Simulation summary

ordered W$_{0.5}$Mo$_{0.5}$Te$_2$ in Pm, 2D sheet, 1-layer by PBE+D3(BJ) → ⟨d$_{NN}$⟩ 2.735 Å, distance between the outermost atomic planes 4.160 Å, cell parameter a 3.425 Å, b lattice parameter 6.273 Å
ordered InAs$_{0.5}$Sb$_{0.5}$ in P3m1, (11-20) face, 9.0 Å slab by PBE → valence band maximum below the vacuum level 4.9 eV
Al$_3$Cu$_2$ in P-3m1 by PBE+D3(BJ) (remark: doubtful: it includes the strain energy of another functional's geometry) → enthalpy of formation -0.1 eV/atom
PbSiGe$_2$ in R3m, Ge-site P (P$_{Ge}$) (next to 1 Pb and 3 Si), sublattice concentration 1/14 by PBE → DOS near E$_F$ (about ±0.4 eV) 0.243 states/eV per atom
Ga$_2$NP in P3m1 by PBEsol → cell parameter a 3.503 Å, c-axis lattice parameter 5.839 Å
Ga$_2$In$_2$P$_3$As in R3m by PBE → cell parameter a 4.091 Å, c-axis lattice parameter 40.34 Å, density 4.574 g cm⁻³, ⟨d$_{NN}$⟩ 2.470 Å, minimum nearest-neighbour distance 2.381 Å
TaNbO5 in P2/m, P substituting for O (next to 2 Nb), 1 in 20 by SevenNet-l3i5 (machine-learned potential) → substitution energy E$_{sub}$ 6.1 eV
ordered Sr$_{0.25}$Ca$_{0.75}$Pb$_3$ in Im-3m, neutral N interstitial (N$_{i}$), 32-atom supercell, referenced to the pure elements by TPSS (remark: doubtful: it includes the strain energy of another functional's geometry) → energy of formation 3.1 eV
Al$_2$In$_4$As$_5$Sb in Cm, neutral missing As atom (V$_{As}$) (site 4 of 5), 36-atom supercell, referenced to the pure elements by PET-OMat-S+D3(BJ) (machine-learned potential) → energy of formation 2.4 eV
ordered FeGe$_{0.5}$Si$_{0.5}$ in P2$_1$, (100) face, 13.7 Å slab by r²SCAN → net magnetic moment μ 0.9 μ_B/atom
MoCrCN in P3m1 by PBE (remark: doubtful) → DOS near E$_F$ (about ±0.4 eV) 0.484 states/eV per atom
Sn$_2$CdO$_3$ in C2/m, O-site F (F$_{O}$) (next to 1 Cd and 3 Sn), sublattice concentration 1/18 by PBE+D3(BJ) → substitution energy E$_{sub}$ -0.1 eV
rock-salt titanium carbide, (110) face, 15.3 Å slab by PBE → DOS near E$_F$ (about ±0.2 eV) 0.322 states/eV per atom
Mg4Ag5Cd in P4/mmm, In substituting for Mg (site 1 of 2), 6.25% In by r²SCAN → cell parameter a 3.272 Å, c-axis lattice parameter 16.96 Å, average distance from the dopant site to its 8 nearest neighbors 2.905 Å, change in average atomic volume 0.365 %
ordered PbS$_{0.5}$Se$_{0.5}$ in P4/nmm, (100) face, 4.3 Å slab by PBEsol → calculated energy gap 1.6 eV [expt.: bulk PbS0.5Se0.5 (alloy, Fm-3m): band gap = 0.33 eV (300 K)]
ordered Mg$_{0.5}$Zn$_{0.5}$Cl$_2$ in P2/m by PBEsol+D3(BJ) → orientationally averaged effective hole mass (harmonic average) 1.396 m₀